formula, symmetry, case, observed, theory, result
RbBi2CuTe2Se2, Cmcm, -, -, r²SCAN+rVV10, shear modulus 17 GPa; modulus of elasticity 44 GPa
MgVIr2, Fm-3m, -, -, PBE, E_hull (compound itself excluded from the hull) 69 meV/atom
Ga2HfBr6, P-31m, -, -, r²SCAN+rVV10, ΔHf -1.10 eV atom⁻¹
HfNb2Si, I-4, -, -, r2SCAN, compression modulus 168 GPa
Cs2LiRhI6, Fm-3m, -, -, r2SCAN, average volume per atom 38.2 Å^3/atom
NiMoF6, Fm-3m, -, -, r2SCAN, average volume per atom 15.3 Å^3/atom
Sr2Sn, Pnma, -, -, PBE, calculated band gap 0.21 eV
RbNaIrO4, P-1, transition: Néel, -, r²SCAN fit to orders, Weiss constant from a fit to ordered spin states -843 K; magnon bandwidth from energy mapping 86 meV; spin-wave speed c from a spin model fitted to the energies of magnetic orderings 35.3 km/s
MnFeCo4Ge2, P4/mmm, -, -, r2SCAN, average volume per atom 11.5 Å^3/atom
sodium iron arsenide, P4/nmm, -, -, r2SCAN, magnetization M 0.00 Bohr magnetons per atom
ThCo2Zn2, I4/mmm, -, -, r2SCAN, average volume per atom 16.7 Å^3/atom
Heusler Cu2MnSn, -, -, saturation moment per atom = 1.02 μB (printed as average moment per Mn atom), r²SCAN+rVV10, magnetization M 1.03 Bohr magnetons per atom
RuTc(PO4)3, R-3, -, -, r2SCAN, calculated band gap 0.66 eV
NiGeAs2O6, R3, -, -, HSE06, calculated band gap 4.33 eV
silver aluminium sulfide, R-3m, -, "AgAlS2 (I-42d): band gap = 3.13 eV (single crystal, room-temperature gap)", HSEsol, calculated band gap 1.82 eV
K2LiRhCl6, C2/m, -, -, r²SCAN+rVV10, magnetization M 0.00 Bohr magnetons per atom
K7Mn2O6Br3, Cm, -, -, r2SCAN, ΔHf -1.92 eV atom⁻¹
TlHg2ScF6, Pmmm, -, -, HSE06, calculated minimum direct band gap 3.23 eV
Na3VO3Se, R3c, -, -, r2SCAN, volumetric mass density 3.09 g cm⁻³; E_hull (compound itself excluded from the hull) -25 meV/atom; cohesive energy 4.44 eV atom⁻¹
MnCrS2, C2/m, -, -, r2SCAN, average volume per atom 17.1 Å^3/atom
V3Be, Pm-3n, -, -, r2SCAN, volumetric mass density 5.49 g cm⁻³; E_hull (compound itself excluded from the hull) 67 meV/atom; cohesive energy 4.48 eV atom⁻¹; density of states at the Fermi level 0.88 per eV per atom
NaB2F7, C2/c, -, -, PBE, average volume per atom 15.4 Å^3/atom
La3RhAu5, Amm2, -, -, r2SCAN, magnetization M 0.00 Bohr magnetons per atom
GeP, Cmmm, -, "GeP (C2/m): volume = 20.75 Å³/atom (90 K, diffraction)", r²SCAN+D4, average volume per atom 17.9 Å^3/atom